Formula & Symmetry & Functional & Result & experimental value \\
\hline
ScCo2IrB & P4/mmm & r2SCAN & maximum spin moment within an atomic sphere 1.27 μB; energy of the lowest competing magnetic order relative to the lowest altermagnetic order -141 meV per magnetic atom & - \\
NiIn2Se4 & P1, triclinic & r²SCAN+rVV10 & maximum spin moment within an atomic sphere 1.36 μB & - \\
LaFe4Si & Cmmm & r2SCAN & maximum spin moment within an atomic sphere 2.64 μB; energy of the lowest competing magnetic order relative to the lowest altermagnetic order -234 meV per magnetic atom & - \\
KMnPuSe3 & Cmcm & r²SCAN+rVV10 & maximum spin moment within an atomic sphere 4.82 μB; energy of the lowest competing magnetic order relative to the lowest altermagnetic order -13 meV per magnetic atom & - \\
MnH2Cl4 & C2/m, monoclinic & r²SCAN+U+rVV10 & maximum spin moment within an atomic sphere 4.48 μB & - \\
Mo2Mn3Si & P6_3/mmc, hexagonal & r2SCAN & maximum spin moment within an atomic sphere 2.45 μB; energy of the lowest competing magnetic order relative to the lowest altermagnetic order -49 meV per magnetic atom & - \\
MnAu2Zn & P4/mmm, tetragonal & r2SCAN & maximum spin moment within an atomic sphere 4.15 μB & - \\
ScCo2Sn & P6_3/mmc, hexagonal & r2SCAN & maximum spin moment within an atomic sphere 1.35 μB; energy of the lowest competing magnetic order relative to the lowest altermagnetic order -137 meV per magnetic atom & ScCo2Sn (Fm-3m): ordered moment 0.55 μB (for Co, magnetization at 5 K) \\
Sr2NiMoO6 & P2_1/c, monoclinic & r²SCAN+U & maximum spin moment within an atomic sphere 1.70 μB; energy of the lowest competing magnetic order relative to the lowest altermagnetic order -14 meV per magnetic atom & Sr2NiMoO6 (I4/m): ordered moment 1.88 μB (for Ni, at 20 K, by neutron diffraction, on a powder) \\
CsRhPuS3 & P21/m & r²SCAN+rVV10 & maximum spin moment within an atomic sphere 4.38 μB & - \\
Y2CrGaC & P4/mmm, tetragonal & r2SCAN & maximum spin moment within an atomic sphere 2.34 μB & - \\
Pb2IrO6 & Pnnm, orthorhombic & r2SCAN & maximum spin moment within an atomic sphere 0.51 μB; energy of the lowest competing magnetic order relative to the lowest altermagnetic order -2.7 meV per magnetic atom & - \\
CeRu2B2 & Fddd, orthorhombic & r2SCAN & maximum spin moment within an atomic sphere 0.65 μB & - \\
BaCuIrO5 & C2/c, monoclinic & r²SCAN+U & maximum spin moment within an atomic sphere 0.99 μB; energy of the lowest competing magnetic order relative to the lowest altermagnetic order -36 meV per magnetic atom & - \\
Sc2Mn3Si4 & P2_1/c, monoclinic & r2SCAN & maximum spin moment within an atomic sphere 2.85 μB; energy of the lowest competing magnetic order relative to the lowest altermagnetic order -8.3 meV per magnetic atom & - \\
LaNbGe & I4/mmm, tetragonal & r2SCAN & maximum spin moment within an atomic sphere 0.09 μB & - \\
CaY2IrO6 & P21/c & r2SCAN & maximum spin moment within an atomic sphere 0.48 μB; energy of the lowest competing magnetic order relative to the lowest altermagnetic order -1.3 meV per magnetic atom & - \\
Sc3CrB7 & Cmcm, orthorhombic & r2SCAN & maximum spin moment within an atomic sphere 1.33 μB & - \\
MgNb3O8 & Cm, monoclinic & r2SCAN & maximum spin moment within an atomic sphere 0.17 μB & - \\
CeNpS3 & Pnma, orthorhombic & r2SCAN & maximum spin moment within an atomic sphere 3.61 μB; energy of the lowest competing magnetic order relative to the lowest altermagnetic order -11 meV per magnetic atom & - \\
Cu3CoS4 & P-43m, cubic & r2SCAN & maximum spin moment within an atomic sphere 2.24 μB & - \\
Fr2NpBr6 & Fm-3m, cubic & r²SCAN+U & maximum spin moment within an atomic sphere 2.99 μB & - \\
La2CoCuAg & P2_1/m, monoclinic & r2SCAN & maximum spin moment within an atomic sphere 1.52 μB & - \\
Co4PdIn5 & P4/mmm, tetragonal & r2SCAN & maximum spin moment within an atomic sphere 1.32 μB & - \\
Co2WGa & P4/mmm, tetragonal & r2SCAN & maximum spin moment within an atomic sphere 1.25 μB & - \\
MnGe2O6 & C2/c, monoclinic & r²SCAN+U & maximum spin moment within an atomic sphere 2.52 μB & - \\
Ti5IrPd4 & P4/mmm, tetragonal & r2SCAN & maximum spin moment within an atomic sphere 0.66 μB & - \\
LaFeO3 & Imma & r²SCAN+U & maximum spin moment within an atomic sphere 3.92 μB; average spin splitting in the highest 1 eV of occupied states 0.041 eV; mean spin splitting ⟨ΔEs⟩ of the empty bands (lowest 1 eV) 0.014 eV; energy of the lowest competing magnetic order relative to the lowest altermagnetic order 66 meV per magnetic atom & LaFeO3 (Pnma): ordered moment 4.4 μB (for Fe, 110 K, neutron powder diffraction) \\
Sr2Cu2CoO2S2 & I4/mmm, tetragonal & r2SCAN & maximum spin moment within an atomic sphere 2.36 μB & ordered moment 3.81 μB (for Co, powder neutron diffraction) \\
BaRu(BO3)2 & R-3, rhombohedral & r2SCAN & maximum spin moment within an atomic sphere 1.16 μB & - \\
Fe5(PO4)4 & P-1, triclinic & r²SCAN+U & maximum spin moment within an atomic sphere 4.01 μB & - \\
Mn2IrSi & I-4m2, tetragonal & r2SCAN & maximum spin moment within an atomic sphere 3.48 μB & - \\